First-principles data

1. BaCoGa6 (space group P4/mmm), substitutional Zn on the Ga site (ZnGa) (next to 5 Ga), 8.33% Zn: r2SCAN meta-GGA density of states within about 0.4 eV of the Fermi energy 0.505 states/eV per atom
2. AlB4N5 (space group Imm2): HSE06 hybrid DFT a-axis lattice constant 2.644 Å, b lattice parameter 13.35 Å, lattice parameter c 3.754 Å
3. MgAg8In2 (space group C2/m), (100) surface, 21.5 Å film: vdW-DF-C09 WF 4.07 eV
4. BeCd3O4 (space group Pmn2_1), substitutional Bi on the Cd site (BiCd) (site 2 of 2), 1 in 12: r2SCAN meta-GGA substitution energy 1.15 eV
5. Se8SnV2Zr (space group C2), two-dimensional crystal, 2 layers: rMS-RPBEl largest atomic spin magnetic moment 1.388 Bohr magnetons
6. AgPd4Sr (space group F-43m): DFT (PBEsol) bulk modulus 120 GPa
7. Mg5TiIr6, (001) film, about 13 Å thick ({110} on the underlying cubic axes), with Zn for the outermost Mg: HSE06 hybrid DFT density of states within about 0.2 eV of the Fermi energy 0.283 states/eV per atom
8. Mg2O8P2Sr (10-11) (space group P-3), 3.9 Å film: HSE06 hybrid DFT electron affinity χ 2.02 eV
9. AlC3Nb4 MAX phase: BLYP density of states within about 0.4 eV of the Fermi energy 0.318 states/eV per atom
10. InIr2Sc (space group P4/mmm), neutral Ir monovacancy (VIr), 32-atom cell, from the pure elements: AM05 (remark: doubtful: it includes the strain energy of another functional's geometry) E_form 1.38 eV
11. PtRh3Ru8 (space group P-1), middle pair: DFT (PBEsol) density of states within about 0.4 eV of the Fermi energy 0.993 states/eV per atom, defect pairing energy (negative when pairing is favourable) -0.010 eV
12. GeHfO8Ti2 (space group Immm): DFT (PBEsol) theoretical maximum bandgap in the neighbourhood of the Fermi energy 1.796 eV, theoretical E_gap (HOMO-LUMO) 1.796 eV
13. RuCoAg2 (space group P-3m1), Mg substituting for Ag (next to 9 Ag and 3 Ru), 6.25% Mg: MS-PBEl density of states within about 0.4 eV of the Fermi energy 0.759 states/eV per atom, spin polarization near the Fermi level -15.63 %, total magnetic moment per cell 22.85 Bohr magnetons, largest atomic spin magnetic moment 1.992 Bohr magnetons
14. Ga3RhSc3Si2 (10-10) (space group P-62m), 5.7 Å film: HSE06 hybrid DFT (remark: doubtful: it includes the strain energy of another functional's geometry) surface energy 1.49 J m-2
15. H4PdRb2 (space group P4_2/mnm): HSE06 hybrid DFT theoretical direct gap Eg,dir 4.333 eV
16. ZrMnPt2 (space group P4/mmm), neutral Pt vacancy, 32-atom cell, from the pure elements: MACE-MPA-0 (machine-learned potential) E_form 2.70 eV
17. BaLaNO (space group R3m), (11-20) surface, 11.3 Å film: PBEsol+D3 (remark: doubtful: it includes the strain energy of another functional's geometry) surface energy 1.03 J m-2
18. L12 CoPt3: HSEsol density of states within about 0.4 eV of the Fermi energy 0.549 states/eV per atom, spin polarization near the Fermi level -1.06 %, largest atomic spin magnetic moment 2.465 Bohr magnetons [observed: ordered moment 1.64 μB (for Co, polarized neutron diffraction)]
19. Cs2NiRh2S4 (space group Fmmm): r2SCAN meta-GGA magnetization M 0.22 μ_B/atom
20. C2SeSnTi4 (11-20) (space group P-6m2), 6.4 Å film: DFT (PBEsol) WF 3.78 eV
21. Pb3SSe2 (11-20) (space group P-3m1), 4.3 Å film: r2SCAN meta-GGA mean nearest-neighbour distance 2.772 Å, separation of the film's two opposite outermost atomic planes 2.074 Å, shortest nearest-neighbor distance 2.714 Å
22. Mo3Ru (space group Pm-3n): DFT-LDA density of states within about 0.4 eV of the Fermi energy 1.101 states/eV per atom
23. Ta2AlC MAX phase (space group P63/mmc), Sb substituting for Al, 1 in 8: HSE06 hybrid DFT density of states within about 0.4 eV of the Fermi energy 0.304 states/eV per atom
24. ILaPt, two-dimensional crystal: DFT-LDA electron affinity χ 4.21 eV